DFT-PBEsol predicts that tetragonal SrCuO₂ (shear strain of +4.5% between the [110] and [001] directions) (remark: without LO-TO splitting) has a top zone-centre optical mode of 518 cm-1. Measurements on unstrained SrCuO2 (Cmcm) find a highest zone-centre phonon of 580 cm⁻¹ (single crystal, polarized far-infrared reflectivity fit).
DFT (LDA) predicts that MoSi2-type Au₂Al ((110) biaxial strain, ε = +3%) has an atomic volume of 16.3 Å³/atom.
PBE0 gives orthorhombic K₂BaCdBiSb in I2₁2₁2₁ a computed energy band gap of 1.26 eV.
r2SCAN+SOC predicts that monoclinic TaInSeCl₄ in C2 has an atomic volume of 28.9 Å³/atom.
DFT (LDA) gives tetragonal SrRuP (strontium ruthenium phosphide) in P4/nmm a DOS near EF (about ±0.4 eV) of 0.554 states/eV per atom.
r2SCAN+SOC gives Pt5GaP in P4/mmm (-3% uniaxial strain along [110]) a DOS near EF (about ±0.2 eV) of 0.182 states/eV per atom, a strain energy of 14.96 meV/atom and a longitudinal stress in uniaxial tension (+) or compression (−) of -11.16 GPa.
DFT-PBEsol gives cubic Nb-V-W compound Nb₂VW in Fm3̄m a bulk modulus K of 216 GPa.
optPBE-vdW predicts that cubic Mg₆TlGaN (magnesium thallium gallium nitride) in F4̄3m has an atomic volume of 18.9 Å³/atom.
DFT-HSE06 gives thortveitite-type Co₂P₂O₇ an avg. NN distance at the Co site (6 neighbors) of 2.140 angstrom.
DFT (LDA) gives rhombohedral NbS₂ (niobium sulfide) in R3̄m ((0001) biaxial strain, ε = -0.5%) a computed energy band gap of 0.00 eV. Measurements on unstrained NbS2 (phase not stated) find a band gap of 0 eV (a metal, no gap).
DFT-PBEsol predicts that alpha-PbBiVO₅ (-1% axial strain in the [001] direction) (remark: without LO-TO splitting) has a top zone-centre optical mode of 851 cm-1.
r2SCAN+rVV10 gives orthorhombic La-Zn-Sn compound La₂ZnSn in Pmm2 a ΔHf of -0.61 eV/atom.
AM05 predicts that orthorhombic Sr-Ag-Zn-Al compound SrAgZnAl₂ in Imm2 has a ΔHf of -0.21 eV/atom.
DFT-HSE06 predicts that rhombohedral Ba₂PtSi (barium platinum silicide) in R3m has a computed energy band gap of 0.00 eV.
PET-OMAD-S (machine-learned potential) gives cubic Mg₃HgSe₄ (magnesium mercury selenide) in P4̄3m a mean κ_lat (T = 300 K) of 1.617 W/(m K) and a lattice thermal conductivity (κxx + κyy + κzz)/3 at 300 K with one isotope per element of 1.645 W/(m K).
rVV10 predicts that monoclinic PtSnS₂Se in C2/m has an orientationally averaged effective hole mass (harmonic average) of 1.007 m0.